B19 TiPt (Pmma) by EAM (force field) => volume 16.2 Å³ per atom; vs measured: TiPt (Pm-3m): volume = 16.26 Å³/atom (diffraction)
GeSiO4 (P-42_1m, #113), (100)-oriented surface, 6.5 Å thick film by MACE-MPA-0+D3(BJ) (machine-learned potential) => γ_surf 1.39 J/m2
Al2Cu (Cmcm, #63), (010)-oriented surface, 17.5 Å thick film by DFT (PBEsol) => E_vac − EF 4.46 eV
NaGaSi2O6 (C2/c) by HSE06@PBE => calculated largest gap near EF 5.948 eV, calculated ε(lowest unoccupied) − ε(highest occupied) 5.948 eV
CoCuAl2 (P4/mmm, #123), v_Co⁰, 32-atom simulation cell, with respect to the elemental phases by PET-OMat-S (machine-learned potential) => E_form 1.02 eV
SnGe3Si2N8 (Pm), neutral N vacancy (site 8 of 8), 28-atom cell by DFT-LDA (remark: doubtful) => net spin magnetisation per cell 0.374 μB, largest local spin magnetic moment μ_spin 0.199 μB
α-Zr by r2SCAN meta-GGA => density of electronic states g(E) within roughly 0.4 eV on either side of the Fermi level 0.927 states/eV per atom
Cd2Zn3S4Se (R3m, #160) by DFT (PBEsol) => lowest Γ-point phonon frequency excluding acoustic modes (imaginary reported as negative) 33.53 cm^-1
β-Sn3N4 by DFT (PBE) => calculated band gap 0.29 eV; vs measured: Sn3N4 (γ, spinel, Fd-3m): band gap = 1.55 eV
Pb4HfZrSn2O12 (Amm2, #38) by DFT (PBEsol) => average electron effective mass 0.34 m₀
Pb2CdS2Se (P3m1, #156) by DFT (PBEsol) => lattice parameter a 4.112 Å, lattice parameter c 10.03 Å
B1 SrS by PET-OMAD-S (machine-learned potential) => volume 26.6 Å³ per atom; vs measured: volume = 27.14 Å³/atom (diffraction)
Al2CTe (R3m, #160), (11-20)-oriented surface, 5.5 Å thick film by DFT (PBE) => γ_surf 0.68 J/m2
LaSc2BiO6 (R3, #146), v_O⁰ (3-fold site), 30-atom simulation cell, with respect to the elemental phases by DFT (PBEsol) => E_form 4.99 eV
C (R-3m), sheet, 3 layers by vdW-DF-cx => energy of cleavage 0.84 J/m2
NbWSe3Te (P3m1), As substituting for Se (site 3 of 3), under -1% of biaxial strain in the (0001) plane, 1 in 12 by PET-OMAD-S (machine-learned potential) (remark: doubtful: it includes the strain energy of another functional's geometry) => substitution energy 1.12 eV
wurtzite CdTe (P6_3mc, #186) by DFT-LDA => calculated band gap 0.36 eV; vs measured: CdTe (P63mc): band gap = 1.47 eV (film, UV-Vis absorption)
CoPdNi (P-3m1, #164) by DFT-LDA (remark: doubtful: it includes the strain energy of another functional's geometry) => E_form 0.12 eV atom⁻¹
SnSi3 (R-3m, #166), Al_Sn, 1 out of 8 by r2SCAN meta-GGA => substitution energy -0.13 eV
YIn3O6 (Pc, #7) by r2SCAN meta-GGA => formation energy referenced to the Pbcn phases of In2O3 and Y2O3 7.743 meV per atom
tetragonal SiS2, (110)-oriented surface, 11.7 Å thick film by DFT-LDA => electron affinity (EA) 4.52 eV
YAlN2 (R-3m, #166), Zn_Y, 1 out of 7 by PET-OMat-S+D3(BJ) (machine-learned potential) => substitution energy 3.81 eV
Ga2AlAs2P (I-4m2, #119), v_Ga⁰, calculated in a cell of 30 atoms by DFT (PBE) (remark: doubtful: the moment doesn't fit the electron count, so bands are partly filled on this k-mesh) => net spin magnetisation per cell 1.152 μB, largest local spin magnetic moment μ_spin 0.090 μB
WMo2 (Cmcm), (001) surface, 8.9 Å film by DFT-LDA => E_vac − EF 4.59 eV